Simulation summary

Within GFN1-xTB (tight binding), InAlP₂ (space group P4̄m2) is found to have a C44 of 36.49 GPa, a Hill-averaged Poisson ratio of 0.321, an empirical Vickers hardness estimate of 4.268 GPa, an aggregate compressional wave velocity VP of 5.490 km/s, a transverse wave speed cT in a polycrystalline solid of 2.817 km/s and an elastic-constant Debye temperature TD of 326.8 K.

Mg₅Se₄Te (space group I4̄m2) was studied in PET-MAD-S 1.6 (machine-learned potential), where its C44 equals 24.95 GPa, its Hill-averaged Poisson ratio equals 0.330, its aggregate compressional wave velocity VP equals 4.471 km/s, its transverse wave speed cT in a polycrystalline solid equals 2.252 km/s and its elastic-constant Debye temperature TD equals 248.4 K.

Within MACE-MPA-0 (machine-learned potential), Fe₄CoO₅ (space group I4/mmm) is found to have a C44 of 69.47 GPa.

Ga₂AlP₂As (space group P3m1) was studied in MACE-MPA-0 (machine-learned potential), where its C44 equals 35.56 GPa, its Hill-averaged Poisson ratio equals 0.289, its empirical Vickers hardness estimate equals 6.072 GPa, its aggregate compressional wave velocity VP equals 5.924 km/s, its transverse wave speed cT in a polycrystalline solid equals 3.225 km/s and its elastic-constant Debye temperature TD equals 383.9 K.

Within PBEsol, Al₄NPAs₂ (space group R3m) is found to have a C44 of 34.37 GPa, a Hill-averaged Poisson ratio of 0.342, an empirical Vickers hardness estimate of 4.669 GPa, an aggregate compressional wave velocity VP of 6.224 km/s, a transverse wave speed cT in a polycrystalline solid of 3.051 km/s and an elastic-constant Debye temperature TD of 382.9 K.

CsCl-type RuAl was studied in LDA, where its C44 equals 139.7 GPa, its Hill-averaged Poisson ratio equals 0.281, its aggregate compressional wave velocity VP equals 6.901 km/s, its transverse wave speed cT in a polycrystalline solid equals 3.806 km/s and its elastic-constant Debye temperature TD equals 537.8 K. Experimentally, it has a Poisson's ratio of 0.28 (polycrystal, experimental column of Table 8).

Within PBE, Sn₂SSe (space group R3̄m) (constrained to the Pb₂SSe lattice) is found to have a C44 of 31.63 GPa, a Hill-averaged Poisson ratio of 0.215, an aggregate compressional wave velocity VP of 3.714 km/s, a transverse wave speed cT in a polycrystalline solid of 2.237 km/s and an elastic-constant Debye temperature TD of 241.0 K.

C5Si (space group P-3m1) was studied in PET-MAD-S 1.6 (machine-learned potential), where its C44 equals 283.6 GPa, its Hill-averaged Poisson ratio equals 0.151, its empirical Vickers hardness estimate equals 47.25 GPa, its aggregate compressional wave velocity VP equals 14.94 km/s, its transverse wave speed cT in a polycrystalline solid equals 9.585 km/s and its elastic-constant Debye temperature TD equals 1626 K.

ZnSiN₂ (space group P3m1) was studied in PET-OMAD-S (machine-learned potential), where its C44 equals 72.39 GPa.

Within Tersoff (force field), SiGe (space group P6̄m2) is found to have a C44 of 49.70 GPa, a Hill-averaged Poisson ratio of 0.235, an empirical Vickers hardness estimate of 8.383 GPa, an aggregate compressional wave velocity VP of 6.384 km/s, a transverse wave speed cT in a polycrystalline solid of 3.759 km/s and an elastic-constant Debye temperature TD of 447.5 K.

Cs₅Sr₂Bi₃ (space group I4/mmm) was studied in PET-OMat-S (machine-learned potential), where its C44 equals 6.21 GPa, its Hill-averaged Poisson ratio equals 0.264, its aggregate compressional wave velocity VP equals 2.159 km/s, its transverse wave speed cT in a polycrystalline solid equals 1.223 km/s and its elastic-constant Debye temperature TD equals 107.8 K.

Hg₅S₃Se₂ (space group R3m) was studied in PET-MAD-S 1.6 (machine-learned potential), where its C44 equals 11.26 GPa.